Calculated properties

At the GW (G₀W₀@HSE06) level, BP (space group P-6m2) (-3% uniaxial strain along [1-100]) shows a calculated lowest direct bandgap of 1.353 eV. In experiments on BP (F-43m), the smallest direct gap is 4.25 eV (film, photo- and electroreflectance). According to PET-OMAD-S (machine-learned potential), orthorhombic N1 Nb1 O2 Sr1 (space group Ima2, #46) has a volume per atom of 13 Å³/atom. According to PBEsol, orthorhombic Rh1 Ta5 (space group Cmmm, #65) has a minimum optical phonon frequency ω_min at the Γ point (imaginary modes negative) of 99.21 cm^-1, an EPC constant λ of 0.461 and a mean free path le of conduction electrons at 300 K of 6.162 nm. At the vdW-DF-cx level, tetragonal C1 In2 O1 (space group I-42d, #122) shows a formation energy of -0.2 eV per atom. At the HSE06 level, hexagonal Ba1 Ge1 Zn1 (space group P63/mmc, #194) (ε_biax = +1.6% in the (0001) plane) shows a minimum optical phonon frequency ω_min at the Γ point (imaginary modes negative) of 64.62 cm^-1. At the LDA level, Pb3CdSSe3 (space group Cm) shows a calculated lowest direct bandgap of 0.777 eV. At the DSH level, ScInAl2N4 (space group P-4m2) (+1.2% biaxial strain in the (100) plane) shows a calculated electronic band gap of 3.2 eV. According to HSE06, rhombohedral Ga1 Ni2 Y1 (space group R-3m, #166) has a DOS within ~0.2 eV of EF of 0.469 states/eV per atom, a mean magnitude of the group velocity on the Fermi surface of 6.007 10⁵ m/s, an isotropic shear modulus μ (Hill approximation) of 44.14 GPa, a Hill Young's modulus EH of 115.2 GPa, an elastic stiffness constant C11 of 202.6 GPa and an elastic stiffness constant C12 of 84.76 GPa. At the SevenNet-0 (machine-learned potential) level, monoclinic Ga4 Ta3 V1 (space group Cm, #8) shows a formation energy of -0.2 eV per atom. At the r2SCAN level, tetragonal Bi1 Li1 O8 W2 (space group I-4, #82) (remark: without LO-TO splitting) shows a top zone-centre optical mode of 917 cm^-1. According to PBEsol, TiZrTa2Si2 (space group I4mm) has an elastic stiffness constant C33 of 341.3 GPa, an elastic stiffness constant C44 of 74.91 GPa and a Poisson's ratio (Voigt–Reuss–Hill average) of 0.350. At the PBEsol level, NbV2Mn3Al6 (space group Imm2) (remark: doubtful: the gap is so narrow that the bands may be inverted) shows a me* of 0.69 mₑ. According to MACE-MPA-0 (machine-learned potential), trigonal La1 O6 Sb1 Zr1 (space group P312, #149) has a formation energy of -2.9 eV per atom. According to PBEsol, rhombohedral B1 Br2 Ca2 O3 Rb1 (space group R32, #155) has a volume per atom of 29 Å³/atom. According to HISS+SOC, trigonal Cd1 S3 Te1 Zn3 (space group P3m1, #156) has a calculated lowest direct bandgap of 0.301 eV. At the r2SCAN level, tetragonal Cu1 Sn2 (space group I4/mcm, #140) (remark: without LO-TO splitting) shows a top zone-centre optical mode of 135 cm^-1. According to HISS, Ca3Pb6BiSb2 (space group C2/m) has a DOS within ~0.4 eV of EF of 0.425 states/eV per atom. According to HLE17, Ba2Mn2FeCoP4 (space group C222) (at 3 GPa) has a DOS within ~0.2 eV of EF of 0.678 states/eV per atom. According to PBEsol, cubic Hf1 Mg1 Zn2 (space group Fm-3m, #225) has an intrinsic resistivity at 300 K of 12 micro-ohm cm. At the r2SCAN+D3(BJ) level, trigonal Mo1 S4 Te4 W3 (space group P3m1, #156) (ε_biax = -1% in the (0001) plane) shows a lattice constant a of 3.305 angstrom, a unit-cell parameter c of 26.74 angstrom, a D_calc of 8.441 g/cc, an avg. NN distance rNN of 2.537 angstrom, a d_min(S–first shell) of 2.415 angstrom and a d_max from S to its first coordination shell of 2.438 angstrom. At the PBEsol level, LaPbSbO6 (space group P312) (at 10 GPa) (remark: without LO-TO splitting) shows a top zone-centre optical mode of 692 cm^-1. According to PBEsol, orthorhombic Ge2 Pt1 (space group Pnnm, #58) has a DOS within ~0.2 eV of EF of 0.360 states/eV per atom. At the PET-MAD-S 1.6 (machine-learned potential) level, rhombohedral Br1 Ge1 Sr1 (space group R-3m, #166) shows an elastic stiffness constant C44 of 6.76 GPa, a Poisson's ratio (Voigt–Reuss–Hill average) of 0.257, a longitudinal acoustic velocity (polycrystalline average) of 2.801 km s⁻¹, a S-wave velocity of the polycrystalline material of 1.601 km s⁻¹ and a Debye temperature from elastic constants of 168.8 K. At the r2SCAN+rVV10 level, tetragonal Al2 Co3 Hf1 (space group P4/mmm, #123) shows a volume per atom of 13 Å³/atom. According to SevenNet-0 (machine-learned potential), Ta3V2N5 (space group P-6m2) (remark: without LO-TO splitting) has a top zone-centre optical mode of 567 cm^-1. At the r2SCAN level, rhombohedral Cd3 Hg1 S7 Zn3 (space group R3m, #160) shows a lattice constant a of 3.994 angstrom, a unit-cell parameter c of 69.55 angstrom, a D_calc of 4.968 g/cc and an avg. NN distance rNN of 2.417 angstrom. According to PET-OMat-S (machine-learned potential), trigonal Cs1 K2 Nb3 O9 (space group P3m1, #156) has a highest Γ-point phonon frequency of the simulation cell of 823.7 cm^-1. According to M06-2X, rhombohedral Hg4 Se1 Te3 (space group R3m, #160) has a calculated electronic band gap of 1.9 eV. According to r2SCAN+SOC, Ta5NbRh2 (space group P-4m2) has a formation energy of -0.4 eV per atom. At the TPSSh level, tetragonal Ag2 Be1 S4 Ti1 (space group I-42m, #121) (-3% [100] uniaxial strain) shows a volume per atom of 20 Å³/atom. According to PBEsol, Hf2RhCu3 (space group P4mm) has a formation energy of -0.4 eV per atom. According to r2SCAN, trigonal C1 Si1 Sn1 (space group P3m1, #156) has a calculated electronic band gap of 0.0 eV.